{"compound": "NaP2SbS6", "space_group": "P21", "system": "As substituting for S (site 5 of 6), 1 in 24", "method": "vdW-DF-cx", "computed widest gap in the density of states around EF [eV]": 1.337, "computed occupied-unoccupied gap [eV]": 0.472}
{"compound": "InCuSrS3", "space_group": "Cmcm", "system": "I_S (5-fold site), substituted fraction x = 1/18", "method": "hybrid DFT (HSE06)", "computed widest gap in the density of states around EF [eV]": 1.320, "computed occupied-unoccupied gap [eV]": 0.000}
{"compound": "CsCaMnCl6", "space_group": "C2", "method": "hybrid DFT (HSE06)", "computed widest gap in the density of states around EF [eV]": 2.150, "computed occupied-unoccupied gap [eV]": 2.059, "largest local spin magnetic moment μ_spin [μB]": 3.852}
{"compound": "CdZn2STe2", "space_group": "P3m1", "method": "MGGAC", "computed widest gap in the density of states around EF [eV]": 1.797, "computed occupied-unoccupied gap [eV]": 1.797}
{"compound": "HgO", "space_group": "P3221", "method": "OFR2", "computed widest gap in the density of states around EF [eV]": 1.407, "computed occupied-unoccupied gap [eV]": 1.407, "observed": "HgO (montroydite, Pnma): band gap = 1.9 eV"}
{"compound": "pinchite (Hg5O4Cl2)", "method": "DFT (r2SCAN)", "computed widest gap in the density of states around EF [eV]": 0.596, "computed occupied-unoccupied gap [eV]": 0.596}
{"compound": "alpha-FeBiO3", "method": "hybrid DFT (HSE06)", "computed widest gap in the density of states around EF [eV]": 3.333, "computed occupied-unoccupied gap [eV]": 3.333, "largest local spin magnetic moment μ_spin [μB]": 4.051, "observed": "ordered moment = 3.7 μB (perovskite, for Fe, neutron diffraction)"}
{"compound": "VGdO4", "space_group": "I41/amd", "system": "Ge_O, substituted fraction x = 1/24", "method": "RS-DDH", "remark": "doubtful", "computed widest gap in the density of states around EF [eV]": 1.945}
{"compound": "GeBi2Te4", "space_group": "R-3m", "system": "P substituting for Bi, 1 in 8", "method": "HISS", "computed widest gap in the density of states around EF [eV]": 0.967, "computed occupied-unoccupied gap [eV]": 0.967, "observed": "undoped GeBi2Te4 (R-3m): band gap = 0.18 eV"}
{"compound": "AuAgRb2H6", "space_group": "I4/mmm", "system": "Ge_Au, substituted fraction x = 1/4", "method": "AK13", "computed widest gap in the density of states around EF [eV]": 1.261, "computed occupied-unoccupied gap [eV]": 0.000}
{"compound": "ZnSrC2O6", "space_group": "R-3", "system": "S_O, 16.7% S doping", "method": "HSEsol", "computed widest gap in the density of states around EF [eV]": 4.432, "computed occupied-unoccupied gap [eV]": 4.432}
{"compound": "GaBaNaF6", "space_group": "P312", "system": "neutral Cu_i, supercell of 27 atoms", "method": "HISS", "computed widest gap in the density of states around EF [eV]": 2.969, "computed occupied-unoccupied gap [eV]": 2.969, "total spin magnetic moment of the cell [μB]": 1, "largest local spin magnetic moment μ_spin [μB]": 0.510}
{"compound": "HfTe5", "system": "neutral Hf_Te (site 5 of 5) in a sheet, supercell of 30 atoms", "method": "hybrid DFT (HSE06)", "remark": "doubtful: a label or description may not fit the structure that was computed", "computed widest gap in the density of states around EF [eV]": 1.119, "computed occupied-unoccupied gap [eV]": 1.119}
{"compound": "SnPt2SSe5", "space_group": "P3m1", "method": "r2SCANh", "computed widest gap in the density of states around EF [eV]": 0.663, "computed occupied-unoccupied gap [eV]": 0.663}
{"compound": "K2HN3C3O3", "space_group": "Cmcm", "method": "hybrid DFT (HSE06)", "computed widest gap in the density of states around EF [eV]": 5.980, "computed occupied-unoccupied gap [eV]": 5.980, "observed": "optical gap = 4.94 eV (UV absorption cut-off edge)"}
{"compound": "HfZn2O4", "space_group": "C2/m", "system": "N_O (3-fold site), substituted fraction x = 1/20", "method": "hybrid DFT (HSE06)", "computed widest gap in the density of states around EF [eV]": 2.850, "computed occupied-unoccupied gap [eV]": 2.850, "total spin magnetic moment of the cell [μB]": 1, "largest local spin magnetic moment μ_spin [μB]": 0.654}
{"compound": "Ga6PAs2Sb3", "space_group": "Cm", "system": "neutral P-on-Sb antisite (site 1 of 3), 36-atom cell", "method": "r2SCAN50", "computed widest gap in the density of states around EF [eV]": 3.159, "computed occupied-unoccupied gap [eV]": 3.159}
{"compound": "Si2CN4", "space_group": "Pc", "system": "Mg_Si, substituted fraction x = 1/8", "method": "hybrid DFT (HSE06)", "computed widest gap in the density of states around EF [eV]": 4.946, "computed occupied-unoccupied gap [eV]": 0.385, "total spin magnetic moment of the cell [μB]": 2, "largest local spin magnetic moment μ_spin [μB]": 0.363}
{"compound": "Y3NO3", "space_group": "R-3m", "system": "neutral O vacancy, 28-atom cell", "method": "DSH", "computed widest gap in the density of states around EF [eV]": 2.403, "computed occupied-unoccupied gap [eV]": 2.403}
{"compound": "trigonal silver fulminate (AgNCO)", "space_group": "R-3", "system": "Se substituting for O, 1 in 6", "method": "PBEsol0", "computed widest gap in the density of states around EF [eV]": 3.830, "computed occupied-unoccupied gap [eV]": 3.830}
{"compound": "TiYSi2O7", "space_group": "C2", "method": "HSEsol", "remark": "doubtful", "computed widest gap in the density of states around EF [eV]": 3.102}
{"compound": "antifluorite Mg2Si", "method": "DD-RSH-CAM", "computed widest gap in the density of states around EF [eV]": 0.529, "computed occupied-unoccupied gap [eV]": 0.529, "observed": "band gap = 0.77 eV (antifluorite, 0 K)"}
{"compound": "CuBaPS4", "space_group": "I-4", "system": "neutral V_P, supercell of 28 atoms", "method": "hybrid DFT (HSE06)", "computed widest gap in the density of states around EF [eV]": 2.220, "computed occupied-unoccupied gap [eV]": 0.393, "total spin magnetic moment of the cell [μB]": 1, "largest local spin magnetic moment μ_spin [μB]": 0.328}
{"compound": "hexagonal GeSb4Te7", "method": "N12-SX", "computed widest gap in the density of states around EF [eV]": 0.548, "computed occupied-unoccupied gap [eV]": 0.548, "observed": "GeSb4Te7 (amorphous): optical gap = 0.5 eV (film, optical transmission)"}